We ran PBE on a HfZrVN₃(112̄0) slab [P3m1] (7.9 Å thick layer) (remark: doubtful) and found that its surface energy is 2.34 J/m². When a WPb₂(0001) slab [P6₂22] (10.2 Å thick layer) is calculated with optB86b-vdW (remark: doubtful: it includes the strain energy of another functional's geometry), the surface energy is 0.77 J/m². When ordered Mg₂Si₀.₂₅Ge₀.₇₅ [Pm3̄m] is calculated with LDA, the bulk modulus is 59 GPa. We ran HSE06@PBE on a two-dimensional structure of SnO [Pmn2₁] (4-layer slab) and found that its theoretical band gap is 2.31 eV. When SnO (P4/nmm) is measured, the optical gap is 4.2 eV (nanostructure, 1 layer, electron energy-loss onset). We ran PBE on a Sn dopant on a Si site (next to 4 Si and 4 Ti) in Ti₃WSi₈ [Pm] (1 of 32 replaced) and found that its substitution energy is 1.45 eV. When the (101) surface of TiV4Si3 [I4/mcm] (4.2 Å film) is calculated with PBE, the work function is 4.19 eV. When a two-dimensional structure of hexagonal ZnIn₂S₄ [P6₃mc] (2-layer slab) is calculated with r²SCAN+D3(BJ)-ATM, the cleavage energy is 0.60 J/m². We ran r²SCAN on a LaNiBN(100) slab [P4/nmm] (3.8 Å thick layer) and found that its theoretical band gap is 0.00 eV. Experiment gives bulk LaNiBN (P4/nmm) a band gap of 0 eV (a metal, no gap). When a two-dimensional structure of GaS [P6̄m2] (2-layer slab) is calculated with r²SCAN+D3(BJ), the ionization potential is 6.14 eV. In experiments on GaS (P63/mmc), the ionisation energy is 6.5 eV (ultraviolet photoemission in ultrahigh vacuum). We ran r²SCAN+D3(BJ) on neutral Si on the Ge site in ordered Ge₁.₅Si₁.₅N₄ [P6̄] (calculated in a cell of 28 atoms) and found that its theoretical widest gap near the Fermi level is 3.512 eV and its theoretical gap between filled and empty levels is 3.512 eV. When a neutral O vacancy in monoclinic NaOH [P2₁/m] (24-atom simulation cell, with respect to the elemental phases) is calculated with r²SCAN (remark: doubtful: it includes the strain energy of another functional's geometry), the formation energy is 3.80 eV. We ran PBE on the (100) surface of Ca3GaAl2Sb [Imm2] (6.5 Å film) and found that its surface energy is 0.70 J/m². We ran MACE-MPA-0 (machine-learned potential) on a Ta dopant on a W site in tungstenite (WS₂) [P6₃/mmc] (1 of 8 replaced) (remark: doubtful: it includes the strain energy of another functional's geometry) and found that its substitution energy is -0.26 eV. When In₂Ga₂P₃Bi [Cm] is calculated with r²SCAN (remark: doubtful), the density of states within about 0.2 eV of the Fermi level is 0.046 states/eV per atom. We ran r²SCAN on CSi5 [C2/m] (remark: doubtful: it includes the strain energy of another functional's geometry) and found that its formation energy is 0.27 eV per atom. When the neutral Br self-interstitial in rock-salt RbBr (calculated in a cell of 32 atoms) is calculated with PBEsol, the largest shift of a host atom is 0.340 Å.